## Cs$_2$PuCl$_6$ [No. 164]
PBEsol+SOC results
net magnetic moment: 0.41 μB per atom

## RuCo$_3$Ag [No. 160], under 8 GPa pressure
TM results
net magnetic moment: 1.08 μB per atom

## Zr$_2$TiCrS$_8$ [No. 164], keeping the Zr$_2$TiTaS$_8$ lattice
MS0 results
net magnetic moment: 0.18 μB per atom

## C$_{14}$H$_{24}$N$_2$NiO$_{15}$P$_4$ [No. 15], under 1 GPa pressure
mBEEF results
net magnetic moment: 0.03 μB per atom

## CoPt$_2$Pd$_5$ [No. 139]
MS0 results
remark: doubtful
net magnetic moment: 0.54 μB per atom

## FePd$_7$ [No. 225], (110) plane strained biaxially by +1.5%
DFT (r2SCAN) results
net magnetic moment: 0.74 μB per atom

## Rh$_7$Co [No. 225]
WC results
remark: not the ground state
net magnetic moment: 0.37 μB per atom

## KVSe$_2$O$_8$ [No. 12]
LDA+U+SOC results
net magnetic moment: 0.17 μB per atom

## BaCo$_2$Ge [No. 194], under 1.5 GPa pressure
DFT (r2SCAN) results
remark: doubtful
net magnetic moment: 0.83 μB per atom

## NiWO$_4$ [No. 13], under 8 GPa pressure
DFT (r2SCAN) results
net magnetic moment: 0.33 μB per atom

## UPSe [No. 129], +0.8% strain applied along the [001] axis
rMS-RPBEl results
net magnetic moment: 0.73 μB per atom
experimental value: unstrained UPSe (I4/mmm): saturation moment per atom 0.3433 μB (5 K, spontaneous moment from easy-axis magnetisation)

## Ba$_3$CaRh$_2$O$_8$ [No. 164]
hybrid DFT (HSE06) results
net magnetic moment: 0.14 μB per atom

## MnFe$_4$Pt$_3$Pd$_4$ [No. 47]
DFT (r2SCAN) results
remark: not the ground state
net magnetic moment: 1.61 μB per atom

## MnZn [P4/mmm], spins 120° spiral
DFT (PBEsol) results
net magnetic moment: 0.00 μB per atom

## Zr$_2$CrMnCo$_2$ [No. 63], (100) plane strained biaxially by +3%
DFT (LDA) results
net magnetic moment: 0.22 μB per atom

## NiCo3B2 [Fmm2]
SOGGA results
net magnetic moment: 0.44 μB per atom

## MnNi$_{14}$Sn [No. 123]
BEEF-vdW results
net magnetic moment: 0.63 μB per atom

## FeRuGa [No. 8]
DFT (PBEsol) results
remark: not the ground state
net magnetic moment: 0.71 μB per atom

## 1T-VTe2 [P-3m1], +1% uniaxial strain along [0001], other dimensions held
TM results
net magnetic moment: 0.37 μB per atom

## NdScSb [No. 139]
PBEsol+SOC results
net magnetic moment: 1.60 μB per atom

## TiCo$_2$ [No. 141]
DFT (r2SCAN) results
net magnetic moment: 0.01 μB per atom

## CrTa2NbN4 [R3m]
DFT (r2SCAN) results
net magnetic moment: 0.34 μB per atom

## CrBO$_4$ [No. 82]
WC results
net magnetic moment: 0.17 μB per atom

## Co$_3$Cu [No. 187], under biaxial strain of +1.6% in the (0001) plane, other dimensions fixed
DFT (PBEsol) results
net magnetic moment: 1.17 μB per atom